First-principles data

MACE-MPA-0 (machine-learned potential) run on InGaS3 (space group R32) finished: incompressibility = 80 GPa
GGA-PBEsol run on antiperovskite Ca3NBi (space group Pm-3m) finished: conduction-band effective mass = 0.13 mₑ
GGA-PBEsol run on monoclinic Au2P3 (space group #12), -1.6% uniaxial strain parallel to [010] finished: strain energy = 1.655 meV/atom, axial stress under uniaxial loading (tensile positive) = -1.732 GPa
GGA-PBEsol run on Ti2CuZnSi4 (space group P-4m2), +3.6% biaxial strain in the (110) plane, other dimensions held finished: D(E) averaged from about 0.2 eV below to about 0.2 eV above EF = 0.207 states/eV per atom, strain energy = 33.74 meV/atom, mean in-plane stress (negative in compression) = 10.21 GPa
GGA-PBEsol run on tetragonal YNi2B2C (space group #139), biaxial ε∥ = -1.5%, (110) plane finished: volume per atom = 10.4 A^3/atom
GGA-PBE run on tetragonal LaLuAl2O6 (space group #121) (remark: doubtful: it includes the strain energy of another functional's geometry) finished: formation enthalpy = -3.19 eV atom⁻¹
GGA-PBE run on tetragonal LiZn2InS4 (space group #121), pressure: 0.5 GPa finished: theoretical lowest direct bandgap = 2.051 eV
r²SCAN run on monoclinic ordered Sn0.25Ge0.375Si0.375 (space group #8), +1.6% uniaxial strain parallel to [001] finished: lattice constant a = 13.63 angstrom, cell parameter along the b axis = 4.060 angstrom, c-axis lattice parameter = 7.250 angstrom, D_calc = 4.533 g/cc, mean nearest-neighbor separation = 2.479 angstrom, minimum first-shell coordination distance d_min of Sn = 2.572 angstrom
GGA-PBE run on LaWN3 (space group R3c) finished: theoretical lowest direct bandgap = 1.236 eV; vs experiment: smallest direct gap 2.2 eV (powder)
GGA-PBEsol run on tetragonal Ba2AlTaO6 (space group #123), biaxial ε∥ = +1%, (100) plane finished: volume per atom = 13.0 A^3/atom
MACE-MPA-0 (machine-learned potential) run on orthorhombic Ag2S (space group #63), biaxial ε∥ = -1%, (001) plane (remark: doubtful: it relaxed to a cell whose proportions differ from the given one's by over 8%) finished: strain energy = 1.188 meV/atom, mean in-plane stress (negative in compression) = -0.845 GPa
DFT-LDA run on monoclinic ordered Sn0.5Ge0.4Si0.1 (space group #8), +2% uniaxial strain parallel to [010] finished: volume per atom = 27.1 A^3/atom
DFT-LDA run on ordered As2S1.5Se1.5, 2D slab finished: IP = 5.78 eV
SevenNet-0 (machine-learned potential) run on monoclinic RbSO2F (space group #11), biaxial ε∥ = +1%, (001) plane finished: strain energy = 0.375 meV/atom, mean in-plane stress (negative in compression) = 0.286 GPa
PET-OMAD-S (machine-learned potential) run on monoclinic Ta2NbMoC4 (space group #8), biaxial ε∥ = +1.6%, (001) plane finished: volume per atom = 11.0 A^3/atom
PBE+D3(BJ) run on AlB3N4 (space group Imm2), at 0.5 GPa (remark: doubtful) finished: hole conductivity effective mass (directional harmonic mean) = 1.107 mₑ
GFN1-xTB (tight binding) run on TiS2 (space group P-3m1), -3% biaxial strain in the (0001) plane (remark: doubtful: it relaxed to a cell whose proportions differ from the given one's by over 8%; without LO-TO splitting) finished: highest-frequency Γ mode without LO–TO splitting = 332 cm⁻¹
GGA-PBEsol run on PtPdSi2 (space group P21/m), -0.5% uniaxial strain along [100] finished: lattice constant a = 5.543 angstrom, cell parameter along the b axis = 3.538 angstrom, c-axis lattice parameter = 5.988 angstrom, D_calc = 10.12 g/cc, mean nearest-neighbor separation = 2.424 angstrom, minimum first-shell coordination distance d_min of Pt = 2.428 angstrom
GGA-PBE run on rock-salt TaC (space group Fm-3m), at 7.5 GPa finished: volume per atom = 11.0 A^3/atom; vs experiment: TaC (Fm-3m) at ambient pressure: volume 11.04 Å³/atom (diffraction)
r²SCAN run on Nb2V2GeSi (space group P4mm) finished: formation enthalpy = -0.60 eV atom⁻¹
PBE0 run on tetragonal ordered Zn0.5Cd0.5Te (space group #115) finished: theoretical lowest direct bandgap = 2.622 eV
GGA-PBE run on Na2InCrO4 (space group C2/m), -1.5% biaxial strain in the (001) plane finished: first-shell Cr bond distance (max.) = 2.070 angstrom, lattice strain Δd/d0 of the (001) planes = 0.823 %
DFT-LDA run on La2Co3Cu3 (space group Pmmm), +2.4% biaxial strain in the (001) plane finished: lattice constant a = 3.701 angstrom, cell parameter along the b axis = 3.958 angstrom, c-axis lattice parameter = 8.080 angstrom, D_calc = 9.051 g/cc, mean nearest-neighbor separation = 2.675 angstrom, minimum first-shell coordination distance d_min of Co = 2.656 angstrom
rigid-ion Morse (force field) run on tetragonal Sr2TiSnO6 (space group #87), -0.8% uniaxial strain parallel to [100] (remark: doubtful: this method may have relaxed the cell to another structure than the given one) finished: volume per atom = 12.7 A^3/atom